Simulation summary

tetragonal YTaO4 [I41/a], under 20 GPa; DFT (r2SCAN); me*: 1.86 mₑ
triclinic C6H8B2Te4 [P-1]; DFT (LDA); me*: 1.56 mₑ
SO3 [P-421c], at 2 GPa; r2SCAN+D3(BJ); me*: 0.75 mₑ
CsZnP [P-6m2], -1.6% uniaxial strain along [1-100]; hybrid DFT (HSE06); me*: 0.22 mₑ
triclinic CdAuF5 [P-1], -2.25% equibiaxial strain in (001); DFT (r2SCAN) (remark: doubtful); me*: 5.55 mₑ
orthorhombic SrZn2O3 [Immm]; MGGAC; me*: 0.31 mₑ
tetragonal ordered Sr0.8Ca0.2O [I4/m]; DFT-PBEsol (remark: doubtful); me*: 0.51 mₑ
rhombohedral ZnO [R3m], -2% equibiaxial strain in (10-10); DFT (r2SCAN); me*: 0.19 mₑ [measured: unstrained ZnO (P63mc): electron mass = 0.3 m_e]